Simulation summary

crystal, symmetry, case, functional, remark, result, measured
W2TeMoO12, Pmmm, -, PBE, doubtful: the gap is so narrow that the bands may be inverted, mh* (harmonic average over directions) 1.780 m0, -
SbAsTa2O8, P1, -, PBEsol, -, mh* (harmonic average over directions) 1.110 m0; modulus of rigidity (Hill average) 51.55 GPa; isotropic Young's modulus in the Voigt–Reuss–Hill (VRH) scheme 127.2 GPa; max. Γ phonon freq. (computed cell) 804.1 cm⁻¹; ΔE_mix vs. Pc AsTaO4 and Pc SbTaO4 3.207 meV per atom; Poisson's ratio (Voigt–Reuss–Hill average) 0.234, -
1T-HfSe2, -, -, rev-vdW-DF2, doubtful: the gap is so narrow that the bands may be inverted, mh* (harmonic average over directions) 0.359 m0, -
HfSn3C4, P-43m, -, PBE, -, mh* (harmonic average over directions) 0.758 m0; modulus of rigidity (Hill average) 65.78 GPa; isotropic Young's modulus in the Voigt–Reuss–Hill (VRH) scheme 168.7 GPa; max. Γ phonon freq. (computed cell) 696.4 cm⁻¹; ΔE_mix vs. F-43m HfC and F-43m SnC 55.66 meV per atom, -
1T-HfS2, -, -, PBE+D3(BJ), -, mh* (harmonic average over directions) 0.665 m0, -
InGaSeTe, R3m, -, PBE+D3(BJ), -, mh* (harmonic average over directions) 0.124 m0, -
ilmenite-type MgGeO3, R-3, -, PBE+D3, doubtful, mh* (harmonic average over directions) 2.030 m0, -
defect chalcopyrite ZnAl2Se4, -, -, PBE, -, mh* (harmonic average over directions) 0.428 m0, -
Sn2SbS2I3, Cmc2_1, "isolated sheet, 1 layer", LDA, -, mh* (harmonic average over directions) 2.804 m0, -
SnCN2H5IBr2, Pm, -, LDA, -, mh* (harmonic average over directions) 0.153 m0, -
WS2, P6_3/mmc, -, LDA, -, mh* (harmonic average over directions) 0.629 m0, "WS2 (single layer, P63/mmc): hole mass = 0.4 m_e (monolayer, film, 110 K, ARPES)"
SnPtS2Se2, C2/m, -, r2SCAN+rVV10, -, mh* (harmonic average over directions) 0.368 m0, -
KRbY2Cd2As4, Cm, -, AM05, -, mh* (harmonic average over directions) 0.386 m0, -
MgCdIn4O8, F-43m, -, PBEsol, doubtful, mh* (harmonic average over directions) 6.834 m0, -
ordered GaSe0.625S0.375, -, isolated sheet, r²SCAN, doubtful, mh* (harmonic average over directions) 3.016 m0, -
O1-NiO2, -, "isolated sheet, 4 layers", r²SCAN, doubtful, mh* (harmonic average over directions) 2.937 m0, -
SiC, Imm2, -, r²SCAN, -, mh* (harmonic average over directions) 0.456 m0; max. Γ phonon freq. (computed cell) 886.2 cm⁻¹; mixing energy relative to Si and C in the I4/mmm structure 28.91 meV per atom, "SiC (α, P63mc): hole mass = 1 m_e (weighted average)"
2H-WTe2, -, -, LDA, doubtful, mh* (harmonic average over directions) 1.109 m0, -
BaSrTi2O6, I4mm, -, PBEsol, doubtful, mh* (harmonic average over directions) 1.201 m0, -
YScTa2O8, P2, -, PBEsol, doubtful, mh* (harmonic average over directions) 2.671 m0, -
ScInSiGeO7, P1, -, LDA, -, mh* (harmonic average over directions) 2.076 m0, -
GaTeCl, Pnnm, "isolated sheet, 3 layers", r2SCAN+D3(BJ)-ATM, -, mh* (harmonic average over directions) 0.328 m0, -
ordered Ga0.8Al0.2As, I-4, -, PBE, -, mh* (harmonic average over directions) 0.101 m0, -
PbGe3STe3, Pm, -, GLLB-SC, -, mh* (harmonic average over directions) 0.789 m0, -